Within GW (G₀W₀@PBE), ordered AlSb0.25P0.75 (P-43m) (+2% strain applied along the [001] axis) is found to have a calculated lowest direct band-gap energy E_dir of 1.125 eV.

Within DFT-PBE, WMo2 (Fmmm) (-1% strain applied along the [010] axis) is found to have a cell length a of 3.181 Å, a b of 4.442 Å, a lattice parameter c of 13.49 Å, a crystal density of 13.10 g cm⁻³, a mean nearest-neighbour distance of 2.732 Å and a min. W–1NN distance of 2.732 Å.

LiLaCdP2 (Pmmm) was studied in DFT-PBEsol, where its cell length a equals 3.988 Å, its b equals 4.107 Å, its lattice parameter c equals 5.850 Å, its crystal density equals 5.550 g cm⁻³ and its mean nearest-neighbour distance equals 2.612 Å.

Sb (I41/amd) was studied in PBEsol+D3, where its DOS near EF (about ±0.2 eV) equals 0.534 states/eV per atom and its mean carrier speed at the Fermi energy equals 14.01 10⁵ m/s.

PbGeSi2O8 (C2) was studied in DFT-PBEsol, where its crystal density equals 4.233 g cm⁻³, its mean nearest-neighbour distance equals 1.681 Å, its cell length a equals 6.988 Å, its b equals 7.012 Å, its lattice parameter c equals 7.429 Å and its conventional unit-cell parameter β equals 90.34 degrees.

Within DFT-PBE, ScBa2NbO6 (P4/mmm) (+4.5% biaxial strain parallel to (001)) (remark: doubtful) is found to have a harmonic mean of the directional hole effective masses of 1.734 m₀.

ordered Hf0.25Ti0.75Si (Pmmm) (at p = 7.5 GPa) was studied in SCAN, where its DOS near EF (about ±0.2 eV) equals 0.452 states/eV per atom.

Ba3Al2Pb2 (Immm) (at the lattice parameters of Ba3Al2Sn2) was studied in rVV10, where its DOS near EF (about ±0.2 eV) equals 0.385 states/eV per atom.

Within DFT (LDA), Mg2Cl3Br (P3m1) is found to have an E_form of -2.14 eV per atom.

ordered W0.5Mo0.5O3 (Pm) (+1.2% strain applied along the [010] axis) was studied in GLLB-SC, where its calculated lowest direct band-gap energy E_dir equals 3.609 eV.

ordered W0.25Mo0.75Te2 (Pmm2) was studied in rVV10, where its lowest ω_opt(Γ) (< 0 if imaginary) equals 22.37 cm^-1.

Within DFT-r2SCAN, AuTe2I (Pmma) (-1.5% biaxial strain parallel to (010)) is found to have a cell length a of 12.79 Å, a b of 4.125 Å, a lattice parameter c of 4.733 Å, a crystal density of 7.700 g cm⁻³, a mean nearest-neighbour distance of 2.881 Å and a min. Au–1NN distance of 2.713 Å. In experiments on AuTe2I (Pmma), a = 12.579, b = 4.056, c = 4.741 Å (diffraction, on the paper's own axes).

Sc2InN3 (I4/mmm) was studied in DFT (LDA), where its E_form equals -1.51 eV per atom.

Within PET-OMAD-S (machine-learned potential), SnCd3Se2Te2 (C2/m) is found to have an E_form of -0.37 eV per atom.

Within MACE-MPA-0 (machine-learned potential), TiNiCuLi (P4mm) (remark: doubtful: it relaxed to a cell whose proportions differ from the given one's by over 8%) is found to have a lowest ω_opt(Γ) (< 0 if imaginary) of 105.5 cm^-1.

L12 Ag3Au (Pm-3m) was studied in SevenNet-l3i5 (machine-learned potential), where its volume equals 18.0 Å3/atom.

Within DFT-r2SCAN, Sr5Bi3 (P63/mcm) (+2.25% strain applied along the [1-100] axis) is found to have a DOS near EF (about ±0.4 eV) of 0.277 states/eV per atom.

Within DFT-PBE, InGaAsBi (Pmm2) (remark: doubtful) is found to have a DOS near EF (about ±0.2 eV) of 0.102 states/eV per atom.

Within PET-OMat-S (machine-learned potential), Ta2NbMo2C5 (I4/mmm) is found to have a bulk modulus K of 306 GPa.

Within SevenNet-0 (machine-learned potential), spinel zinc indate (Fd-3m) is found to have a bulk modulus K of 135 GPa.

Within DFT-r2SCAN, AlBN2 (P3m1) (-2% uniaxial strain along [11-20]) is found to have a calculated energy band gap of 4.63 eV.

Within GFN1-xTB (tight binding), ordered Sn0.25Si0.75C (P-43m) (+1.6% axial strain along [111] at fixed cross-section) (remark: doubtful) is found to have a harmonic mean of the directional hole effective masses of 1.034 m₀.

MoHg7 (Fm-3m) was studied in DFT-PBE (remark: doubtful: it includes the strain energy of another functional's geometry), where its E_form equals 0.36 eV per atom.

Within DFT-PBE, Ta2Nb2AsP3 (C2) (+2% uniaxial strain along [100], other dimensions held) is found to have a ΔE vs. the undeformed cell of 7.991 meV per atom and a tension-positive uniaxial stress of 7.852 GPa.